Computed values

SnCGeSi₅ (space group Pmm2, orthorhombic), +6.75% shear strain between [001] and [010] | HSE06 hybrid DFT | lowest Γ-point phonon frequency excluding acoustic modes (imaginary reported as negative) 72.88 cm⁻¹
AgPd (space group P4/nmm, tetragonal), 4 + 4 superlattice | EAM (force field) | cell volume per atom 15.9 Å³/atom
CaHfN2 (space group P4/nmm) | optB88-vdW | calculated band-gap energy 1.89 eV
NbAu (space group Cmme, orthorhombic) | DFT (PBEsol) | resistivity ρ at 300 K 13.1 micro-ohm cm
LuGaTe3 (space group Cmc21), on the lattice of ScGaTe3 | r²SCAN+D3(BJ) | lowest Γ-point phonon frequency excluding acoustic modes (imaginary reported as negative) 29.40 cm⁻¹
Fe5Al4Si (space group P4/mmm), +1.5% biaxial strain in the (110) plane | PET-OMat-S (machine-learned potential) (remark: without LO-TO splitting) | top zone-centre optical mode 346 cm⁻¹
rock-salt PbTe (space group Fm-3m, cubic), +1.5% uniaxial strain along [110] | N12 | cell volume per atom 34.3 Å³/atom; vs lab value: unstrained PbTe (Fm-3m): volume 29.18 Å³/atom (diffraction)
ordered Sn₂.₅Ge₀.₅C₂ (space group I-4, tetragonal) | r2SCAN meta-GGA (remark: without LO-TO splitting) | top zone-centre optical mode 600 cm⁻¹